DFT results

DFT (r2SCAN) gives orthorhombic ZnCaOS [Cmc21] an optical permittivity ε_opt of 4.31, an ε_0 − ε_∞ of 5.46, a refraction index of 2.08, an optical anisotropy Δn of 0.143, a reflectivity below the band gap of 0.122 and an electronic polarizability α_e of 8.81 Å³ per formula unit.
r2SCAN and r2SCAN+rVV10 predicts that monoclinic thallium zirconium sulfide Tl2ZrS3 [P21/m] has an optical permittivity ε_opt of 8.53, an ε_0 − ε_∞ of 18.6, a refraction index of 2.92, an optical anisotropy Δn of 0.079, a reflectivity below the band gap of 0.240 and an electronic polarizability α_e of 25.9 Å³ per formula unit.
DFT (r2SCAN) predicts that hexagonal BiPO4 [P3121] has an optical permittivity ε_opt of 3.41, an ε_0 − ε_∞ of 17.4, a refraction index of 1.85, an optical anisotropy Δn of 0.090, a reflectivity below the band gap of 0.088 and an electronic polarizability α_e of 9.74 Å³ per formula unit.
DFT (r2SCAN) gives lisiguangite (PtCuBiS3) an optical permittivity ε_opt of 17.2, an ε_0 − ε_∞ of 10.5, a refraction index of 4.15, an optical anisotropy Δn of 0.275, a reflectivity below the band gap of 0.374 and an electronic polarizability α_e of 24.4 Å³ per formula unit.
hybrid DFT (HSE06) predicts that Si clathrate VIII has an optical permittivity ε_opt of 10.2, a refraction index of 3.20, an optical anisotropy Δn of 0.000, a reflectivity below the band gap of 0.275 and an electronic polarizability α_e of 3.99 Å³ per formula unit. Measurements on Si (Fd-3m) find an electronic permittivity of 11.7 (from n squared) and a refractive index of 3.42 (mid-infrared).
hybrid DFT (HSE06) gives trigonal Sr3Ga3Ge2NbO14 [P321] an optical permittivity ε_opt of 3.29, a refraction index of 1.82, an optical anisotropy Δn of 0.069, a reflectivity below the band gap of 0.084 and an electronic polarizability α_e of 32.3 Å³ per formula unit.
hybrid DFT (HSE06) gives SrAl2SiO6 [C2/c] an optical permittivity ε_opt of 2.63, a refraction index of 1.62, an optical anisotropy Δn of 0.041, a reflectivity below the band gap of 0.056 and an electronic polarizability α_e of 11.0 Å³ per formula unit.
DFT (r2SCAN) predicts that orthorhombic Sc2GeS4 [Pnma] has an optical permittivity ε_opt of 8.15, an ε_0 − ε_∞ of 38.4, a refraction index of 2.86, an optical anisotropy Δn of 0.172, a reflectivity below the band gap of 0.232 and an electronic polarizability α_e of 25.0 Å³ per formula unit.
DFT (r2SCAN) predicts that orthorhombic niobium palladium selenide Nb2Pd3Se8 [Pbam] has an optical permittivity ε_opt of 13.3, an ε_0 − ε_∞ of 1.78, a refraction index of 3.64, an optical anisotropy Δn of 0.486, a reflectivity below the band gap of 0.324 and an electronic polarizability α_e of 58.5 Å³ per formula unit.
hybrid DFT (HSE06) gives K2AgSb [Cmcm] an optical permittivity ε_opt of 6.35, a refraction index of 2.52, an optical anisotropy Δn of 0.472, a reflectivity below the band gap of 0.187 and an electronic polarizability α_e of 20.4 Å³ per formula unit.
hybrid DFT (HSE06) gives Ba5P4 [Pnma] an optical permittivity ε_opt of 7.78, a refraction index of 2.79, an optical anisotropy Δn of 0.042, a reflectivity below the band gap of 0.223 and an electronic polarizability α_e of 48.0 Å³ per formula unit.
hybrid DFT (HSE06) predicts that GaSbS3 [Pnma] has an optical permittivity ε_opt of 7.67, a refraction index of 2.77, an optical anisotropy Δn of 0.580, a reflectivity below the band gap of 0.220 and an electronic polarizability α_e of 18.7 Å³ per formula unit.
hybrid DFT (HSE06) predicts that orthorhombic lithium terbium oxide LiTbO2 [Pnma] has an optical permittivity ε_opt of 3.42, a refraction index of 1.85, an optical anisotropy Δn of 0.103, a reflectivity below the band gap of 0.089 and an electronic polarizability α_e of 5.37 Å³ per formula unit.
DFT (r2SCAN) predicts that orthorhombic lead zirconium titanium oxide Pb5Zr3Ti2O15 [Cmm2] (remark: has imaginary modes) has an optical permittivity ε_opt of 5.76, a refraction index of 2.40, an optical anisotropy Δn of 0.067, a reflectivity below the band gap of 0.169, an electronic polarizability α_e of 51.0 Å³ per formula unit and a highest polar longitudinal optical phonon frequency of 790 cm-1. Experiment gives PbZr0.6Ti0.4O3 (alloy, R3m) a refractive index of 2.45 (film, at 800 nm, ellipsometry).
hybrid DFT (HSE06) predicts that rhombohedral Sc7NCl12 [R-3] has an optical permittivity ε_opt of 8.82, a refraction index of 2.97, an optical anisotropy Δn of 1.368, a reflectivity below the band gap of 0.246 and an electronic polarizability α_e of 73.6 Å³ per formula unit.
DFT (r2SCAN) gives monoclinic ScBaNaSi2O7 [P21/m] an optical permittivity ε_opt of 3.04, an ε_0 − ε_∞ of 12.6, a refraction index of 1.74, an optical anisotropy Δn of 0.037, a reflectivity below the band gap of 0.073 and an electronic polarizability α_e of 15.5 Å³ per formula unit.